* Cl6 Cs1 V1 (F4̄3m, No. 216): evGW@r2SCAN calculated band gap 4.97 eV
* BiInTe3 (R3m): DFT (PBEsol) energy of formation -0.02 eV per atom
* Ag5GaAs (P4/mmm): TPSS reflectance at 589 nm 59.58 %, refractive index at 589 nm 1.821, extinction coefficient at 589 nm 3.172, refractive index at 193 nm 1.032, extinction coefficient at 193 nm 1.585
* Hf1 Ir1 Sn1 (Pnma, No. 62): HSE06 hybrid DFT (remark: doubtful: it includes the strain energy of another functional's geometry) energy of formation -0.68 eV per atom
* Nb3Ru4In (R-3m), +1.5% biaxial strain in the (0001) plane: optB86b-vdW density of states within about 0.2 eV of the Fermi level 1.122 states/eV per atom
* Ag2 Nb3 (P6₃/mmc, No. 194): HSE06 hybrid DFT volume 20.4 Å³ per atom
* Co1 Pt1 (P3̄m1, No. 164): DFT (PBEsol) volume 13.1 Å³ per atom [expt.: Co1 Pt1 (P4/mmm): volume 13.34 Å³/atom (diffraction)]
* Fe2Co5Ni (I4/mmm), -3% uniaxial strain along [001]: PBEsol+DMFT largest lasting moment of a d shell in the paramagnet 1.889 μB, largest instantaneous moment of a d shell 2.405 μB
* Mg1 O2 Zn1 (R3m, No. 160): DFT-LDA energy of formation -2.34 eV per atom
* tetramanganese nitride (Mn₄N) (Pm3̄m, No. 221): r2SCAN meta-GGA (remark: doubtful) volume 12.6 Å³ per atom [expt.: volume 11.57 Å³/atom (diffraction)]
* Mn1 Rb1 Se2 (C2/c, No. 15): SevenNet-0 (machine-learned potential) shear modulus (Hill average) 4.82 GPa, Young's modulus (Hill average) 12.48 GPa, highest zone-centre vibration of the computed cell 248.2 cm⁻¹, Poisson's ratio (Hill average) 0.294, longitudinal speed of sound in a polycrystal 2.060 km/s, transverse speed of sound in a polycrystal 1.113 km/s
* aluminium tantalate (AlTaO₄) (Cmcm, No. 63): r2SCAN meta-GGA shear modulus (Hill average) 53.25 GPa, Young's modulus (Hill average) 136.9 GPa, Poisson's ratio (Hill average) 0.285, longitudinal speed of sound in a polycrystal 5.272 km/s, transverse speed of sound in a polycrystal 2.890 km/s
* GeSi2O6 (C222), +1.6% biaxial strain in the (001) plane: DFT (PBEsol) mean electron mass 0.54 electron masses
* BeSiAs2 (Amm2): r2SCAN meta-GGA bulk modulus 81 GPa
* Ag1 Cs3 H4 (Imm2, No. 44): DFT-LDA calculated smallest direct gap 1.989 eV
* Pt2 Ta1 Ti5 (P4̄m2, No. 115): EAM (force field) shear modulus (Hill average) 31.93 GPa, Young's modulus (Hill average) 89.08 GPa, elastic constant C11 252.9 GPa, elastic constant C12 86.76 GPa, elastic constant C13 83.81 GPa, elastic constant C33 255.3 GPa